DFT results

Ti3TaMn2 (P4/mmm), (101) surface, 11.3 Å film / r2SCAN+rVV10 / density of states within about 0.2 eV of the Fermi level: 0.791 states/eV per atom / spin polarisation near the Fermi level: -7.21 % / largest spin moment on one atom: 4.173 μB
niobium molybdenum chromium nitride (Nb2MoCrN4) (C2/m), neutral antisite chromium on the niobium sublattice (Cr_{Nb}), 32-atom supercell / DFT-r2SCAN (remark: doubtful) / mean outward shift of the defect site's first shell of neighbours: -0.048 Å / largest shift of a host atom: 0.126 Å
BeCd2SeTe2 (I-4m2), B substituting for Be, 1 in 5 / DFT-r2SCAN / computed widest gap near the Fermi level: 1.147 eV / computed gap between filled and empty levels: 0.000 eV
hafnium tantalum niobium carbide (HfTaNbC3) (P3m1) / r2SCAN+SOC / density of states within about 0.4 eV of the Fermi level: 0.388 states/eV per atom
Ba-Ti-Pt compound BaTiPt (P4/nmm), (100)-oriented surface, slab thickness = 11.3 Å / MS-PBEl / density of states within about 0.2 eV of the Fermi level: 1.447 states/eV per atom
La-Pt-Au-Pb compound La4Pt2AuPb (Pmm2) / DFT-r2SCAN / lattice constant a: 4.226 Å / lattice constant b: 4.598 Å / lattice constant c: 11.53 Å / density: 10.00 g/cm³ / mean distance to the nearest neighbour: 3.046 Å / mean distance from Au to its 9 nearest neighbours: 3.152 Å
Sc8FeRu3Pd4 (I4/mmm) / TM (remark: doubtful: it includes the strain energy of another functional's geometry) / energy of mixing from Sc2RuPd and Sc2FePd in the P4/mmm structure: 3.071 meV/atom
magnesium scandium manganese sulfide (Mg2Sc2MnS6), (110) thin film, thickness: approx. 10 Å, indexing: ordered cell, substitution: Se for outermost S / DFT-HSE06 / largest spin moment on one atom: 4.449 μB
Fe-Co-Pt-Ni compound Fe2Co2PtNi (P3m1), neutral antisite nickel on the cobalt sublattice (Ni_{Co}) (11-fold site), 36-atom simulation cell, with respect to the elemental phases / SevenNet-l3i5 (machine-learned potential) / formation energy: -0.08 eV
Cs2CuMnCl6 (I4/mmm) / DFT-r2SCAN / magnetic moment: 0.40 μB per atom
Sn4SbP2 (R-3m), Al substituting for Sn (6-fold site), 1 in 16 / TASK / density of states within about 0.4 eV of the Fermi level: 0.289 states/eV per atom
iron phosphide (FeP4), (110) thin film, ~9 Å thick / DFT-r2SCAN / ionization energy: 5.53 eV
lithium manganese antimonide (LiMnSb) (P4/nmm), neutral antisite lithium on the manganese sublattice (Li_{Mn}), 24-atom supercell / r2SCAN+rVV10 (remark: doubtful: the moment doesn't fit the electron count, so bands are partly filled on this k-mesh) / net spin moment of the cell: 4.439 μB / largest spin moment on one atom: 4.323 μB
D019 Ti3Sn, substitutional manganese impurity at the tin site (Mn_{Sn}), x_Mn = 16.7% / DFT (LDA) / density of states within about 0.4 eV of the Fermi level: 1.301 states/eV per atom / spin polarisation near the Fermi level: 2.71 % / net spin moment of the cell: 3.333 μB / largest spin moment on one atom: 3.526 μB
Ti3C2O (C2/m), neutral C vacancy (site 3 of 3), 36-atom cell / r2SCAN+D3(BJ) / density of states within about 0.4 eV of the Fermi level: 0.372 states/eV per atom
ordered Cd0.8Zn0.2S (I-4), substitutional nitrogen impurity at the sulfur site (N_{S}) (next to 4 Cd), x_N = 6.67% / DFT-HSE06 (remark: doubtful) / net spin moment of the cell: 0.251 μB / largest spin moment on one atom: 0.109 μB
KRbCdCl2Br2 (Cmcm) / DFT-HSE06 / mean distance from K to its 9 nearest neighbours: 3.585 Å
CsBeCl3 (C2/m), (110) surface, 7.0 Å film / TASK / ionization energy: 6.88 eV
magnesium rhodium nickel nitride (MgRh2NiN) (P4/mmm), neutral magnesium monovacancy (V_{Mg}), 30-atom simulation cell, with respect to the elemental phases / SOGGA11 (remark: doubtful: it includes the strain energy of another functional's geometry) / formation energy: 2.30 eV
La3Y2LuO9 (P3m1), neutral Y vacancy (site 1 of 2), 30-atom cell / DFT-r2SCAN (remark: doubtful: the moment doesn't fit the electron count, so bands are partly filled on this k-mesh) / net spin moment of the cell: 2.899 μB / largest spin moment on one atom: 0.490 μB
Ta-Fe compound TaFe (Pm-3m), (110)-oriented surface, slab thickness = 10.7 Å / PBEsol+DMFT / largest lasting moment of a d shell in the paramagnet: 0.684 μB / largest instantaneous moment of a d shell: 1.822 μB / mass enhancement of the quasiparticles: 1.750
MgV2O4 (I41/amd) / DFT (LDA) / density of states within about 0.4 eV of the Fermi level: 0.688 states/eV per atom / largest spin moment on one atom: 1.534 μB; vs measured: ordered moment = 0.7 μB (for V, neutron diffraction)
zirconium gallium carbide (Zr4GaC2) (Cmcm) / DFT-r2SCAN / density of states within about 0.4 eV of the Fermi level: 0.469 states/eV per atom
CdSe (Fm-3m), Bi substituting for Cd, 1 in 16 / DFT-HSE06 / density of states within about 0.4 eV of the Fermi level: 0.085 states/eV per atom